Simulation summary

| formula | space group | case | lab value | functional | mean atomic volume [Å³/atom] |
|---|---|---|---|---|---|
| α-lead tetrafluorostannate | - | - | - | rVV10 | 16.4 |
| TaMoSTe3 | P3m1 | - | - | rev-vdW-DF2 | 24.2 |
| monoclinic Ni2AuAg | C2/m, no. 12 | FM ordering | - | GGA-PBE | 14.5 |
| cubic Au3La | Fm-3m, no. 225 | - | - | WC | 21.7 |
| rhombohedral CoCu | R-3m, no. 166 | - | - | revPBE | 11.8 |
| LaAg | Pm-3m | - | volume 26.58 Å³/atom (diffraction) | PET-OMat-S (machine-learned potential) | 28.2 |
| Co3NiSi8 | C2/m | - | - | GFN1-xTB (tight binding) | 13.9 |
| tetragonal Ga4N3Bi | P-4m2, no. 115 | - | - | GGA-PBE | 16.1 |
| tetragonal Ca2ZrTiO6 | P4/mmm, no. 123 | pressurized to 9 GPa | - | SevenNet-l3i5 (machine-learned potential) | 12.5 |
| orthorhombic BaSr2Ru3O9 | Cmmm, no. 65 | ε_biax = -3% in the (100) plane | - | GGA-PBE | 12.3 |
| L21 LaCu2In | - | - | volume 20.14 Å³/atom (diffraction) | r²SCAN | 20.1 |
| orthorhombic In3GaN3As | Amm2, no. 38 | - | - | GFN1-xTB (tight binding) | 18.1 |